Computed values

* LaO (space group Fm-3m), same cell size and shape as CeO: MACE-MPA-0 (machine-learned potential) bulk modulus B0 244 GPa
* MgZnSe2 (space group R3m): DFT-PBE bulk modulus B0 54 GPa
* TaSbO5 (space group P1), P1 ordering, 67% unlike pairs: MACE-MPA-0 (machine-learned potential) bulk modulus B0 182 GPa
* VW2CN2 (space group Cm): PET-MAD-S 1.6 (machine-learned potential) bulk modulus B0 304 GPa
* VBO3 (space group R-3c), same cell size and shape as AlBO3: DFT-PBE bulk modulus B0 296 GPa
* InGaPBi (space group Pmm2): DFT-PBEsol bulk modulus B0 51 GPa
* monoclinic InSe (space group C2/m): PBE+D3(BJ) bulk modulus B0 33 GPa [expt.: bulk modulus = 44 GPa (equation-of-state fit)]
* LiLaCdP2 (space group Pmmm): DFT-PBEsol bulk modulus B0 70 GPa
* rock salt BaO (space group Fm-3m): rigid-ion Morse (force field) bulk modulus B0 57 GPa [expt.: bulk modulus = 66.2 GPa (6-coordinated)]
* TaCoAl2 (space group I-4m2): MACE-MPA-0 (machine-learned potential) bulk modulus B0 166 GPa
* Na2H2OTe (space group Pm): SevenNet-0 (machine-learned potential) bulk modulus B0 13 GPa
* TiWAl2 (space group I4/mmm): EAM (force field) bulk modulus B0 114 GPa
* diamond cubic Si: revTPSS bulk modulus B0 94 GPa [expt.: bulk modulus = 99 GPa (diamond)]
* TaNbW2Se8 (space group Pmm2): GFN1-xTB (tight binding) bulk modulus B0 55 GPa
* Ru6PtNi (space group P-6m2): MACE-MPA-0 (machine-learned potential) bulk modulus B0 320 GPa
* orthorhombic GeS (space group Pnma): rVV10 bulk modulus B0 31 GPa [expt.: bulk modulus = 40.7 GPa (alpha-SnS type)]
* ZrSSe (space group P2/m): PBE+D3(BJ) bulk modulus B0 38 GPa
* HfZrSn2O8 (space group Pmmm): DFT-PBE bulk modulus B0 186 GPa
* CsCl-type MgRh (space group Pm-3m): PET-MAD-S 1.6 (machine-learned potential) bulk modulus B0 114 GPa
* NaInSTe (space group I212121): PET-OMat-S (machine-learned potential) (remark: doubtful: it relaxed to a cell whose proportions differ from the given one's by over 8%) bulk modulus B0 22 GPa
* K2AgF4 (space group I4/mmm): PET-MAD-S 1.6 (machine-learned potential) bulk modulus B0 45 GPa
* B2 RuAl, same cell size and shape as RuSi: DFT (LDA) bulk modulus B0 300 GPa [expt.: unstrained RuAl (Pm-3m): bulk modulus = 208 GPa]
* Sn3As4 (space group P-43m): revTPSS bulk modulus B0 41 GPa
* Be3MgO4 (space group I-42m): DFT-PBE bulk modulus B0 178 GPa
* Ba2TiO4 (space group I4/mmm): optB88-vdW bulk modulus B0 106 GPa
* 3C-AlN: optB88-vdW bulk modulus B0 192 GPa [expt.: AlN (wurtzite, P63mc): bulk modulus = 210 GPa (300 K, adiabatic, derived from single-crystal stiffnesses)]
* CoNiAl2 (space group Fm-3m): EAM (force field) bulk modulus B0 117 GPa
* KCuAgI3 (space group Pmm2): DFT-PBEsol bulk modulus B0 26 GPa
* TaIr2NiSi4 (space group Pm): PET-OMat-S (machine-learned potential) bulk modulus B0 165 GPa
* SbZn3 (space group Pm-3m), same cell size and shape as TiZn3: DFT-PBEsol bulk modulus B0 189 GPa
* SrB6 (space group Pm-3m), same cell size and shape as LaB6: MACE-MPA-0 (machine-learned potential) bulk modulus B0 162 GPa
* MnFe2Ni9 (space group P-3m1): MEAM (force field) bulk modulus B0 182 GPa